{"compound": "rhombohedral chromic chloride", "method": "vdW-DF-cx", "largest single-site spin moment (m_max) [Bohr magnetons]": 2.946, "lab value": "ordered moment 2.86 μB (for Cr, at 5.5 K, by neutron diffraction, on a single crystal)"}
{"compound": "SnHf3O8", "space_group": "Immm", "system": "neutral Hf vacancy defect (Vac_Hf) (site 2 of 2), 24-atom cell", "method": "DFT (r2SCAN)", "largest single-site spin moment (m_max) [Bohr magnetons]": 0.666}
{"compound": "Ru3Fe", "system": "film with its surfaces parallel to the (0001) planes, about 8 Å thick, with Pd for the outermost Fe", "method": "DFT-PBEsol", "remark": "doubtful", "largest single-site spin moment (m_max) [Bohr magnetons]": 0.324}
{"compound": "tetragonal scheelite bismuth vanadium tetraoxide", "system": "Cl dopant on an O site (Cl_O), 12.5% Cl", "method": "DFT (r2SCAN)", "remark": "doubtful: differences from other cells or methods may come from unequal k-meshes, smearings or other settings", "largest single-site spin moment (m_max) [Bohr magnetons]": 0.679}